SnI2O6F2 [P21] by HSE06+D3 -> calculated band-gap energy 5.01 eV; vs observed: band gap = 4.08 eV
Ca3W2N6(101) surface [I4/mmm], 7.6 Å film by r2SCAN+SOC -> calculated band-gap energy 1.20 eV
indium(I) sulfide (In2S) [P21/m] by PBEsol -> calculated band-gap energy 0.00 eV
Sc2ZnN(001) surface [Cmcm], 6.6 Å film by HISS -> calculated band-gap energy 0.00 eV
Pt3Ga [I4/mcm] by r2SCAN -> calculated band-gap energy 0.00 eV
Co2Ni4Cu3Pt [C2] by r2SCAN -> calculated band-gap energy 0.00 eV
Pd2AuSi4 [R-3m], (10-11) surface, 10.0 Å film by HSE06 -> calculated band-gap energy 0.00 eV
NaCd4P3(11-20) surface [R-3m], 6.5 Å film by HSE06 -> calculated band-gap energy 0.66 eV; vs observed: NaCd4P3 (R-3m): band gap = 1.0 eV (nanostructure, diffuse reflectance)
Zr2In(001) surface [C2/m], 13.8 Å film by PBEsol -> calculated band-gap energy 0.00 eV
LaHS2 [P21/m], (110) surface, 10.1 Å film by HSEsol -> calculated band-gap energy 3.42 eV
YCuP, (11-20)-cut slab, about 8 Å thick (on the ordered crystal's own axes), with Au for the outermost Cu by r2SCAN -> calculated band-gap energy 0.00 eV
nickel disulfide (NiS2), (100)-cut slab, about 9 Å thick, with Se for the outermost S by r2SCAN -> calculated band-gap energy 0.00 eV